DFT results

r2SCAN+rVV10 run on brownmillerite Fe₂Sr₂O₅ [No. 57], +1.6% uniaxial strain along [010], other dimensions held finished: average DOS within approximately ±0.4 eV of the Fermi level = 0.170 states/eV per atom, spin polarization around the Fermi energy = -67.32 %, maximum spin magnetic moment on a single atom = 3.817 Bohr magnetons; vs observed: unstrained Fe2Sr2O5 (Pnma): ordered moment 4.5 μB (for Fe, 77 K)
PBEsol run on cubic Ni₇W [No. 225], +1.6% uniaxial strain along [111] finished: average volume per atom = 11 A^3/atom
r2SCAN run on cubic GaPtIrFe [No. 216] finished: D_calc = 15.16 g/cm³, average nearest-neighbour interatomic distance = 2.632 Å, length of lattice vector a = 6.079 Å, mean distance between the platinum site and the 8 closest atoms = 2.632 Å
PBEsol run on tetragonal Al₅Ni₄Pt [No. 83] finished: enthalpy of formation = -0.7 eV/atom
SevenNet-l3i5 (machine-learned potential) run on trigonal Eu₂H₃F [No. 164] finished: enthalpy of formation = -1.3 eV/atom
LDA run on tetragonal CaBeO₂ [No. 122] finished: onset energy of strong light absorption (abs. coeff. 10/μm) = 5.717 eV, reflectivity R(λ = 589 nm) = 10.83 %, real part of the complex refractive index at 589 nm = 1.981, extinction coefficient k at 589 nm = 0.000, real part of the complex refractive index at 193 nm = 2.552, extinction coefficient k at 193 nm = 0.651
PBEsol run on monoclinic Ga₄NP₂As [No. 8], -3% uniaxial strain along [001] finished: average volume per atom = 18 A^3/atom
PBEsol run on hexagonal AsSeF [No. 186] finished: enthalpy of formation = -0.9 eV/atom
PBEsol run on hexagonal Al₃Ga₂PdLi₃ [No. 189] finished: arithmetic mean of the Voigt and Reuss shear moduli = 37.34 GPa, aggregate Young's modulus Y (VRH) = 95.28 GPa, C11 = 144.9 GPa, C12 = 39.73 GPa, C13 = 37.48 GPa, C33 = 120.3 GPa
LDA run on rhombohedral ordered Cd₀.₂₅Hg₀.₇₅Te [No. 160] finished: average volume per atom = 34 A^3/atom
r2SCAN run on monoclinic PbPd₆Sb [No. 12], C2/m order finished: average volume per atom = 17 A^3/atom
optB88-vdW run on TaAgCu [P4/nmm], -1.5% uniaxial strain along [100] finished: average DOS within approximately ±0.2 eV of the Fermi level = 0.388 states/eV per atom, energy difference ΔE with respect to the unstrained lattice = 2.031 meV/atom, uniaxial normal stress (compression negative) = -3.014 GPa
HSE06 run on Ba3ZnO4 [Amm2] finished: calculated smallest valence-to-conduction band gap at the same k-point = 3.153 eV
HSE06 run on monoclinic ordered Si₀.₇₅Ge₀.₂₅C [No. 8], Cm order with 38% unlike pairs finished: average volume per atom = 11 A^3/atom
PET-OMat-S (machine-learned potential) run on orthorhombic Al₃Co₂Fe₇ [No. 71], Immm order with 33% unlike pairs finished: enthalpy of formation = -0.2 eV/atom
r2SCAN run on cubic NbSrO₃ finished: length of lattice vector a = 4.038 Å, D_calc = 5.762 g/cm³, average nearest-neighbour interatomic distance = 2.186 Å, minimum first-shell coordination distance d_min of O = 2.019 Å, maximum distance from O to its first-shell neighbors = 2.019 Å; vs observed: a = 4.02 Å (cubic perovskite)
HSE06 run on Rb2GeSe2O8 [R-3m] finished: enthalpy of formation = -1.1 eV/atom
vdW-DF-cx run on tetragonal BiAu₃Se₄ [No. 121] (remark: doubtful: it includes the strain energy of another functional's geometry) finished: enthalpy of formation = 0.2 eV/atom
EV93 run on rhombohedral NbSi₄C₅ [No. 160] finished: average DOS within approximately ±0.2 eV of the Fermi level = 0.250 states/eV per atom
PBEsol run on orthorhombic Al₄AgCoRu₃ [No. 42] finished: average volume per atom = 14 A^3/atom
r2SCAN+D3(BJ) run on hexagonal SnTe₂ [No. 186], +1.5% uniaxial strain along [0001] finished: average transverse strain = -0.301 %
r2SCAN run on tetragonal Zn₅Au₂Pd [No. 139] finished: average volume per atom = 15 A^3/atom
HSE06 run on monoclinic Ga₂ScY₃Se₆ [No. 8], -0.8% biaxial strain in the (100) plane finished: average DOS within approximately ±0.4 eV of the Fermi level = 0.401 states/eV per atom, energy difference ΔE with respect to the unstrained lattice = 1.020 meV/atom, average of the two in-plane principal stresses (tension taken as positive) = -0.834 GPa
PBEsol run on Nb3Ru4Pt [I4/mmm] (remark: without LO-TO splitting) finished: highest optical phonon frequency at Γ = 256 cm-1
r2SCAN run on orthorhombic SnRb₂Sb₂ [No. 72] finished: electron band mass = 1.20 mₑ
HSE06 run on tetragonal In₈CoSc₂ [No. 123] finished: enthalpy of formation = -0.2 eV/atom
HSE06 run on tetragonal TiZrCa₂N₄ [No. 99] (remark: doubtful) finished: electron band mass = 0.37 mₑ
r2SCAN+D3(BJ) run on monoclinic C₄HN₅ [No. 14], +1% uniaxial strain along [100] finished: directional harmonic mean hole mass ⟨1/mh*⟩⁻¹ = 5.677 mₑ
PBEsol run on rhombohedral AuK₅As₂ [No. 166] finished: B0 = 20 GPa
MACE-MPA-0 (machine-learned potential) run on trigonal CaBa₃Ge₂O₉ [No. 164] finished: average volume per atom = 14 A^3/atom
HSE06 run on tetragonal Co₄PdPt₃ [No. 99] finished: net spin moment = 1.2 μ_B/atom
HSE06 run on hexagonal LiCaP [No. 194], on the lattice of SrLiP finished: calculated VBM–CBM gap = 2.2 eV